* altaite (PbTe): CHGNet 0.3.0 (machine-learned potential) V/N 35.5 Å^3/atom [expt.: volume = 33.73 Å³/atom (diffraction)]
* HfZrRe2Si2 in Amm2: PET-OMAD-S (machine-learned potential) V/N 15.6 Å^3/atom
* SnSi3Ge4 in Pmm2, -4.5% (001) biaxial strain: PET-OMat-S (machine-learned potential) V/N 22.4 Å^3/atom
* NbNiSi4 in F222: PBE V/N 13.9 Å^3/atom